HSE06 gives a (1 0 0) slab of Au₂Ag₈In (space group #12) (thickness t = 14.2 Å) a calculated bandgap of 0.00 eV.
optPBE-vdW predicts that a (101̄0) slab of MgYPd₄Sn₂ (space group #166) (thickness t = 5.3 Å) has a calculated bandgap of 0.00 eV.
HISS gives PdAg₈ (space group #139) a calculated bandgap of 0.00 eV.
Measurements on Ga0.6Al0.4As (alloy, F-43m) find a band gap of 1.92 eV (film, 296 K, band-edge photoluminescence peak energy, composition by AES). PBEsol predicts that a (1 0 0) slab of ordered Ga₀.₆Al₀.₄As (space group #119) (thickness t = 6.0 Å) (remark: doubtful: the gap is so narrow that the bands may be crossed or inverted) has a calculated bandgap of 0.14 eV.
HISS+SOC predicts that a (100) thin film of Fr₄OCl₂ (around 14 Å in thickness, indices relative to the ordered structure's axes) has a calculated bandgap of 1.79 eV.
vdW-DF3-opt2 predicts that a (112̄0) slab of CaZnGe (space group #187) (thickness t = 6.3 Å) has a calculated bandgap of 0.00 eV.
LDA gives a (0 1 0) slab of CuZnGaSe₃ (space group #8) (thickness t = 7.9 Å) a calculated bandgap of 1.34 eV.
B3PW91 gives Na₂AlScTe₄ (space group #10) a calculated bandgap of 0.96 eV.
HISS gives a (1 0 0) slab of CaCu₂Al₂ (space group #139) (thickness t = 4.1 Å) a calculated bandgap of 0.00 eV.
HSE03+SOC gives a (0 0 1) slab of CsAuTe (space group #51) (thickness t = 7.3 Å) a calculated bandgap of 1.68 eV.
HSE06 predicts that a (1 0 0) slab of IrRh₃ (space group #139) (thickness t = 5.7 Å) has a calculated bandgap of 0.00 eV.
HSE06 gives the (11-20) surface of BaTaRhO6 (space group P312) (7.9 Å film) a calculated bandgap of 1.43 eV.
HSE06 gives Ga₃NPSb (space group #156) a calculated bandgap of 0.00 eV.
HSE12+SOC predicts that the (110) surface of W3MoCr2 (space group P4/mmm) (8.6 Å film) has a calculated bandgap of 0.00 eV.
HSE12s gives Mo₃GaB₃ (space group #44) a calculated bandgap of 0.00 eV.
HSE12 gives the (10-10) surface of FeAl6Ge2 (space group P-62m) (17.5 Å film) a calculated bandgap of 0.00 eV.
HSE06 predicts that Pd2AuCu2 (space group C2/m) has a calculated bandgap of 0.00 eV.
r2SCAN predicts that PoGa₂Se₄ (space group #87) has a calculated bandgap of 1.68 eV.
PBEsol predicts that a (0 1 0) slab of ordered Ga₀.₆Al₀.₄P₀.₄Sb₀.₆ (space group #8) (thickness t = 8.3 Å) has a calculated bandgap of 0.75 eV.
HISS predicts that Ca₂SnTe₃ (space group #164) has a calculated bandgap of 1.97 eV.
HSE06 predicts that a (110) thin film of La₈PtAu₂ (ca. 10 Å thick, in the ordered crystal's own setting, outermost La sites occupied by Lu) has a calculated bandgap of 0.00 eV.
HISS predicts that the (101) surface of Sr5AgZn4 (space group P4/mmm) (3.7 Å film) has a calculated bandgap of 0.00 eV.
r2SCAN+D4 predicts that ordered In₀.₅Ga₁.₅NSb (space group #160) has a calculated bandgap of 0.00 eV.
r2SCAN predicts that a (0 0 1) slab of BiTeS (space group #12) (thickness t = 11.3 Å) has a calculated bandgap of 0.62 eV.
HSE06 predicts that RbCo2Se2 (space group I4/mmm) has a calculated bandgap of 0.00 eV.
HSEsol gives a (0 1 0) slab of ordered In₀.₇₅Ga₀.₂₅P₀.₂₅As₀.₇₅ (space group #8) (thickness t = 6.3 Å) a calculated bandgap of 0.99 eV.
mTASK predicts that the (10-10) surface of Mg5Y (space group R32) (9.6 Å film) has a calculated bandgap of 0.00 eV.
vdW-DF-cx predicts that Cr₂Co₃Ni₃ (space group #69) (remark: doubtful) has a calculated bandgap of 0.00 eV.
PBE0 gives CsRbLiSb (space group P21/m) a calculated bandgap of 2.12 eV.
AM05 gives a (101) thin film of Cu₂Al₅ (ca. 8 Å thick, outermost copper exchanged for platinum) a calculated bandgap of 0.00 eV.
r2SCAN gives RhAsP (space group #14) a calculated bandgap of 0.61 eV.
When GaAl2N3 (alloy, P63mc) is measured, the band gap is 4.87 eV (film, optical transmittance and reflectance). sX-LDA gives GaAl2N3 (space group P31m) a calculated bandgap of 4.36 eV.